Calculated properties

dicobalt silicide (Fm-3m) / PET-OMat-S (machine-learned potential) / volume per atom: 12.2 Å³ per atom; vs measured: Co2Si (Pnma): volume 10.89 Å³/atom (diffraction)
Sr2TeBrCl (P3m1) / rVV10 / highest Γ-point phonon frequency of the simulation cell: 173.2 cm-1 / excess enthalpy over a mechanical mixture of P-3m1 Sr2TeBr2 and P-3m1 Sr2TeCl2: 6.179 meV/atom
ordered Ba1.5Sr0.5BiInS5 (Cm) / r2SCAN / average distance from Ba to its 8 nearest neighbors: 3.298 angstrom / average distance from Sr to its 8 nearest neighbors: 3.199 angstrom
MgIrCuGa (F-43m) / HSE06 / stiffness matrix element C44: 85.01 GPa / Hill-averaged Poisson ratio: 0.383